| Crystal | Space group | System | observed | Method | Remark | Result |
|---|---|---|---|---|---|---|
| HgGeS | P3m1 | (11-20) face, 5.3 Å film | - | r2SCAN+SOC | - | computed smallest direct gap 1.353 eV |
| Ga5Al2Sb7 | I-4m2 | - | - | DFT-HSE06 | - | computed widest gap near the Fermi level 1.068 eV; computed gap between filled and empty levels 1.068 eV |
| TlBr | P63/mmc | - | TlBr (phase not stated): band gap 2.66 eV (single crystal, 4.2 K, indirect) | sX-LDA | - | computed band gap 2.51 eV |
| BeZn3S2Se2 | R3m | (11-20) face, 5.7 Å film | - | r2SCAN+D3(BJ)-ATM | - | electron affinity 3.55 eV |
| SbSI | C2/m | Te_I, 1 in 12 | - | DFT-PBEsol | doubtful: it includes the strain energy of another functional's geometry | substitution energy 1.65 eV |
| Rb4K2AsBi | P3m1 | - | - | r2SCAN+rVV10 | doubtful: it includes the strain energy of another functional's geometry | formation energy -0.43 eV/atom |
| Zr2VN2 | C2/m | (110) face, 12.3 Å film | - | DFT-HSE06 | - | density of states within about 0.2 eV of the Fermi level 0.363 states/eV per atom |
| Li2MnZrSe4 | P2/m | neutral Zr vacancy, 32-atom cell | - | TASK | not the ground state | density of states within about 0.4 eV of the Fermi level 0.314 states/eV per atom; spin polarisation near the Fermi level 82.11 %; net spin moment of the cell 16 μB; largest spin moment on one atom 4.259 μB |
| YPdAuIn | F-43m | neutral Y_In, 32-atom cell | - | DFT-r2SCAN | - | density of states within about 0.4 eV of the Fermi level 0.454 states/eV per atom |
| Rh3Co2Ru2Ti | Pmm2 | - | - | MS0 | - | net magnetic moment 0.47 μB/atom |
| BaCu2Si | R-3m | neutral v_Si, 32-atom cell | - | DFT-r2SCAN | - | mean outward shift of the defect site's first shell of neighbours 0.024 Å; largest shift of a host atom 0.093 Å |
| CaScCu2Ga2 | P-3m1 | neutral v_Cu, 36-atom cell, from the pure elements | - | PET-MAD-S 1.6 (machine-learned potential) | - | formation energy 1.20 eV |
| LaNbO4 | P2/c | neutral v_La, 24-atom cell | undoped LaNbO4 (monoclinic fergusonite, C2/c): band gap 4.35 eV (powder, UV-vis diffuse reflectance) | DD-RSH-CAM | doubtful | computed widest gap near the Fermi level 3.201 eV |
| VOF | P4_12_12 | (100) face, 9.2 Å film | - | DFT-HSE06 | - | electron affinity 4.36 eV |
| TiMoS2Se2 | Pm | neutral Ti_Mo (next to 5 S and 1 Se), 24-atom cell, from the pure elements | - | BEEF-vdW | doubtful: it includes the strain energy of another functional's geometry | formation energy -0.58 eV |
| Hg3Se2Te | Cc | (010) face, 13.3 Å film | - | DFT-PBEsol | - | electron affinity 4.84 eV |
| Rb | I4/mmm | (001) face, 16.0 Å film | Rb (bcc, Im-3m): work function 2.09 eV | r2SCAN+SOC | - | work function 2.06 eV |
| CaOF | C2/m | P_O, 1 in 8 | - | rMS-RPBEl | doubtful: it includes the strain energy of another functional's geometry | substitution energy 3.08 eV |
| SrAlSiH | P3m1 | - | - | DFT-PBEsol | - | formation energy -0.47 eV/atom |
| Cu3BiSe4 | Pmn2_1 | - | - | MS-PBEl | doubtful: it includes the strain energy of another functional's geometry | formation energy -0.09 eV/atom |
| TaIrCo6 | P4/mmm | - | - | PBEsol+DMFT | - | largest lasting moment of a d shell in the paramagnet 0.515 μB; largest instantaneous moment of a d shell 1.562 μB |
| In2SnO5 | Cmcm | (001) surface, 5.2 Å film | - | MACE-MPA-0+D3(BJ) (machine-learned potential) | - | surface energy 1.49 J/m2 |
| ScCu9Al2 | C2/m | neutral Al_Cu (7-fold site), 36-atom cell | - | DFT-HSE06 | - | density of states within about 0.4 eV of the Fermi level 0.363 states/eV per atom |
| ZrMo3S8 | P-6m2 | Bi substituting for Mo (site 2 of 2), 1 in 9 | - | HSE06+D3(BJ) | - | density of states within about 0.4 eV of the Fermi level 0.171 states/eV per atom |
| BaCa2MgSe4 | Cmcm | Te substituting for Se (next to 4 Ca), 1 in 16 | - | DFT-HSE06 | - | lattice constant a 4.310 Å; lattice constant b 14.48 Å; lattice constant c 14.67 Å; mean distance from the doped site to its 4 nearest neighbours 3.063 Å; change in volume per atom 1.121 % |
| D024 TiPd3 | - | Pt_Ti (site 1 of 2), 1 in 12 | - | optPBE-vdW | doubtful: it includes the strain energy of another functional's geometry | substitution energy 2.33 eV |
| seligmannite CuPbAsS3 | - | neutral v_As (site 2 of 2), 24-atom cell, from the pure elements | - | SCAN+rVV10 | doubtful: it includes the strain energy of another functional's geometry | formation energy 2.72 eV |
| Fe5Si3 | P6_3/mcm | Al_Fe (15-fold site), 1 in 20 | - | DFT-r2SCAN | doubtful | net spin moment of the cell 33.18 μB |
| Au2Ni3Sn2 | R-3m | - | - | MS-B86bl | - | density of states within about 0.4 eV of the Fermi level 0.489 states/eV per atom |
| Y3Au2Ge4 | C2/m | (110) face, 8.0 Å film | - | DFT-r2SCAN | - | computed band gap 0.00 eV |
| Sr2Mg6Zn3 | P-62m | (10-10) face, 14.7 Å film | - | DFT-HSE06 | doubtful: it includes the strain energy of another functional's geometry | surface energy 0.65 J/m2 |
| MgScZr2 | P4mm | (110) face, 8.9 Å film | - | rev-vdW-DF2 | - | density of states within about 0.2 eV of the Fermi level 1.484 states/eV per atom |